DFT results

tetragonal BaTiO3 | SevenNet-0 (machine-learned potential) | volume 13.6 A^3/atom; vs experiment: volume = 12.86 Å³/atom (diffraction)
SnO2 (P42/nmc) | RPBE | volume 12.4 A^3/atom; vs experiment: SnO2 (P42/mnm): volume = 11.92 Å³/atom (diffraction)
SrIn2As2 (P63/mmc), -3.6% [11-20] uniaxial strain | MACE-MPA-0 (machine-learned potential) | volume 28.8 A^3/atom
HfZrTiN3 (P3m1), +1.6% uniaxial strain along [11-20] | PET-OMat-S (machine-learned potential) | volume 11.3 A^3/atom
ordered Sn0.5Si0.125Ge0.375 (Pm) | PET-OMat-S (machine-learned potential) | volume 29.5 A^3/atom
PbGaGeH (P3m1) | MACE-MPA-0 (machine-learned potential) (remark: doubtful: it relaxed to a cell whose proportions differ from the given one's by over 8%) | volume 20.2 A^3/atom
PtNi5 (Pmmm), -2% [001] uniaxial strain | MEAM (force field) | volume 11.6 A^3/atom
BiAsO4 (Cmmm) | SevenNet-l3i5 (machine-learned potential) | volume 13.2 A^3/atom; vs experiment: BiAsO4 (P21/c): volume = 13.35 Å³/atom (diffraction)
SnSi5C6 (P3m1), under biaxial strain of -1.6% in the (0001) plane | PET-OMat-S (machine-learned potential) | volume 11.1 A^3/atom
HfZr2TiO8 (I-4) | r2SCAN | volume 11.0 A^3/atom
Ta (Fm-3m) | LDA | volume 17.6 A^3/atom; vs experiment: Ta (P-421m): volume = 18.41 Å³/atom (diffraction)
jadeite (NaAlSi2O6) | PET-OMat-S+D3(BJ) (machine-learned potential) | volume 10.2 A^3/atom; vs experiment: volume = 10.04 Å³/atom (250 K, diffraction)
Sn2ZrTiO6 (Amm2), under biaxial strain of -1.5% in the (001) plane | r2SCAN | volume 13.6 A^3/atom
Ag6ZnSn (Pmm2), +1.2% biaxial strain in the (100) plane | PBEsol | volume 17.3 A^3/atom
WMo3S8 (P-6m2), -0.5% biaxial strain in the (0001) plane | PBE+D3(BJ) | volume 17.2 A^3/atom
Al2S3 (R-3c) | SevenNet-l3i5 (machine-learned potential) | volume 17.5 A^3/atom
CuAlTe2 (P3m1), P = 2 GPa | LDA | volume 26.0 A^3/atom
Co4Hf4Si7 (I4/mmm), +2% [001] uniaxial strain | PBEsol | volume 13.7 A^3/atom
ordered HgSe0.5Te0.5 (R3m) | PBE | volume 33.7 A^3/atom
TaNiAl2 (I4/mmm), at 4.5 GPa | PBEsol | volume 14.0 A^3/atom
B1 LaSb | PBEsol | volume 33.5 A^3/atom; vs experiment: volume = 33.93 Å³/atom (diffraction)
In5GaNAs5 (Cm), -1.5% uniaxial strain along [001] | PET-OMat-S (machine-learned potential) | volume 25.8 A^3/atom
MgCd5O6 (Cm) | MACE-MPA-0 (machine-learned potential) | volume 16.1 A^3/atom
PtPdSi2 (Pmn21), -2% [100] uniaxial strain | LDA | volume 14.5 A^3/atom